DFT results

With DFT (PBEsol), we obtain for La2BiO3 [C2/m] a density of states within about 0.4 eV of the Fermi level of 0.315 states/eV per atom and a highest zone-centre vibration of the computed cell of 532.6 cm⁻¹.
With optB88-vdW, we obtain for Ag2 Al8 Rh1 Ti1 [P422, tetragonal] (fixed TiRhCu2Al8 cell) a density of states within about 0.4 eV of the Fermi level of 0.476 states/eV per atom.
With OFR2, we obtain for Ga1 Hf1 Rh2 [I4/mmm, tetragonal] a density of states within about 0.4 eV of the Fermi level of 0.567 states/eV per atom.
With r2SCAN meta-GGA, we obtain for C3 Ge4 Sn5 [P3m1, trigonal] a density of states within about 0.4 eV of the Fermi level of 0.368 states/eV per atom.
With HSE06 hybrid DFT, we obtain for V3Re [Cmmm] a density of states within about 0.4 eV of the Fermi level of 0.710 states/eV per atom.
Calculations on Bi2 Eu1 Na3 S6 [C2/m, monoclinic] with r2SCAN meta-GGA yield a density of states within about 0.4 eV of the Fermi level of 0.395 states/eV per atom, a spin polarisation near the Fermi level of 48.02 % and a largest spin moment on one atom of 6.388 μB.
Calculations on Ir4Pt [I4/m] with r2SCAN+SOC yield a density of states within about 0.4 eV of the Fermi level of 1.018 states/eV per atom.
With optB88-vdW, we obtain for Sc6TaO12 [R-3] (remark: doubtful: the average over energy may be far from the value at the Fermi level itself, and can even change the other way) a density of states within about 0.4 eV of the Fermi level of 0.597 states/eV per atom.
With r2SCAN meta-GGA, we obtain for Hf3 S8 W1 [P-6m2, hexagonal] a density of states within about 0.4 eV of the Fermi level of 0.224 states/eV per atom.
With HSEsol+SOC, we obtain for Cu4SnPbTe6 [Cm] a density of states within about 0.4 eV of the Fermi level of 0.136 states/eV per atom.
Calculations on In1 Sc1 Zr1 [Cmcm, orthorhombic] with OFR2 yield a density of states within about 0.4 eV of the Fermi level of 1.185 states/eV per atom.
Calculations on Si1 Te8 V4 [F-43m, cubic] with r2SCAN meta-GGA yield a density of states within about 0.4 eV of the Fermi level of 0.444 states/eV per atom, a spin polarisation near the Fermi level of 81.80 % and a largest spin moment on one atom of 2.125 μB.
With HSE06 hybrid DFT, we obtain for VPd2Pt [P4/mmm] a density of states within about 0.4 eV of the Fermi level of 0.457 states/eV per atom, a spin polarisation near the Fermi level of 28.77 %, a highest zone-centre vibration of the computed cell of 243.3 cm⁻¹, a largest spin moment on one atom of 1.692 μB and an energy of mixing from VPt3 and VPd3 in the Pm-3m structure of -7.440 meV/atom.
With HSE06 hybrid DFT, we obtain for Ir1 Nb2 V1 [Ama2, orthorhombic] a density of states within about 0.4 eV of the Fermi level of 0.481 states/eV per atom, a shear modulus (Hill average) of 125.8 GPa, a Young's modulus (Hill average) of 323.1 GPa, a highest zone-centre vibration of the computed cell of 342.0 cm⁻¹, an energy of mixing from Nb3Ir and V3Ir in the Pm-3n structure of 50.22 meV/atom and a Poisson's ratio (Hill average) of 0.284.
With DFT (PBEsol), we obtain for Ag2 Cu1 Pd3 [P-3m1, trigonal] a density of states within about 0.4 eV of the Fermi level of 1.020 states/eV per atom, a shear modulus (Hill average) of 32.30 GPa, a Young's modulus (Hill average) of 90.85 GPa, a highest zone-centre vibration of the computed cell of 211.7 cm⁻¹, an energy of mixing from PdCu and PdAg in the Pm-3m structure of 38.60 meV/atom and a Poisson's ratio (Hill average) of 0.406.
Calculations on Ni2 Si2 Ti1 [Fmmm, orthorhombic] with AM05 yield a density of states within about 0.4 eV of the Fermi level of 0.672 states/eV per atom.
With r2SCAN-L, we obtain for Au2 Ca2 Ga1 [C2/m, monoclinic] a density of states within about 0.4 eV of the Fermi level of 0.466 states/eV per atom.
Calculations on Au3 Nb1 [R-3m, rhombohedral] with optB86b-vdW yield a density of states within about 0.4 eV of the Fermi level of 1.685 states/eV per atom.
With LAK, we obtain for CuAu-type NiPt a density of states within about 0.4 eV of the Fermi level of 0.851 states/eV per atom, a spin polarisation near the Fermi level of -64.60 % and a largest spin moment on one atom of 1.052 μB. As measured, Ni0.5Pt0.5 (alloy, Fm-3m) has an ordered moment of 0.28 μB (for Ni, magnetic diffuse neutron scattering).
Calculations on Cu1 Ga1 Sn1 Zr1 [P-1, triclinic] with MS-PBEl yield a density of states within about 0.4 eV of the Fermi level of 0.353 states/eV per atom.
Calculations on Sn2ZrSe5Te [Cm] with rVV10 yield a density of states within about 0.4 eV of the Fermi level of 0.415 states/eV per atom, a shear modulus (Hill average) of 12.88 GPa, a Young's modulus (Hill average) of 34.21 GPa, a highest zone-centre vibration of the computed cell of 215.4 cm⁻¹ and a Poisson's ratio (Hill average) of 0.329.
Calculations on La3 N2 S1 [C2/m, monoclinic] with HSE06 hybrid DFT yield a density of states within about 0.4 eV of the Fermi level of 0.195 states/eV per atom.
Calculations on Cr1 Mo8 W1 [P-1, triclinic] with optB88-vdW yield a density of states within about 0.4 eV of the Fermi level of 0.727 states/eV per atom.
Calculations on Au1 Hf1 Pt2 [I4/mmm, tetragonal] with r2SCAN+SOC yield a density of states within about 0.4 eV of the Fermi level of 0.287 states/eV per atom.
With BEEF-vdW, we obtain for Ag1 Co4 Nb1 [F-43m, cubic] a density of states within about 0.4 eV of the Fermi level of 1.265 states/eV per atom, a spin polarisation near the Fermi level of -55.44 % and a largest spin moment on one atom of 1.253 μB.
With r2SCAN meta-GGA, we obtain for ordered Ba0.25Sr0.75NiSi [I4mm, tetragonal] (under 2 GPa) a density of states within about 0.4 eV of the Fermi level of 0.634 states/eV per atom.
Calculations on Pt1 Si2 [Fm-3m, cubic] with vdW-DF-cx yield a density of states within about 0.4 eV of the Fermi level of 0.315 states/eV per atom.
Calculations on Mn2 S6 Ta1 [C2/m, monoclinic] with optB86b-vdW yield a density of states within about 0.4 eV of the Fermi level of 0.425 states/eV per atom, a spin polarisation near the Fermi level of -62.76 % and a largest spin moment on one atom of 2.555 μB.
Calculations on Pd3AgAuSn [Pm] with DFT (PBEsol) yield a density of states within about 0.4 eV of the Fermi level of 0.311 states/eV per atom, a highest zone-centre vibration of the computed cell of 199.1 cm⁻¹ and an energy of mixing from Pd3Ag2Sn and Pd3Au2Sn in the Cmmm structure of -5.779 meV/atom.
Calculations on Cd1 Pd6 Pt3 Tl2 [C2/m, monoclinic] with r2SCAN meta-GGA yield a density of states within about 0.4 eV of the Fermi level of 0.746 states/eV per atom and a highest zone-centre vibration of the computed cell of 184.8 cm⁻¹.
Calculations on LiYAl4 [P-3m1] with SCAN yield a density of states within about 0.4 eV of the Fermi level of 0.399 states/eV per atom.
With rSCAN, we obtain for N3 Nb1 V1 Zr1 [P6322, hexagonal] a density of states within about 0.4 eV of the Fermi level of 0.403 states/eV per atom, a spin polarisation near the Fermi level of -23.15 % and a largest spin moment on one atom of 1.330 μB.